Simulation summary

We ran PBEsol on SrRuO3 (space group I4/mcm) and found that its density of states within about 0.2 eV of the Fermi energy is 0.988 states/eV per atom and its largest single-site spin moment (m_max) is 0.000 μ_B. In experiments on SrRuO3 (Pnma), the ordered moment is 1.4 μB (for Ru, neutron powder diffraction).
When a sheet of CdZnI4 is calculated with PBE (remark: doubtful), the effective mass of electrons is 0.54 m0.
When Sn4S5SeTe2 (space group Cm) (+3% (010) biaxial strain) is calculated with PBEsol, the strain-induced change in total energy is 7.761 meV/atom and the average in-plane stress (tensile positive) is 1.526 GPa.
We ran PBE+D3(BJ) on B4N3P (space group Pmm2) (remark: doubtful) and found that its direction-averaged hole mass mh (harmonic mean) is 0.437 m0.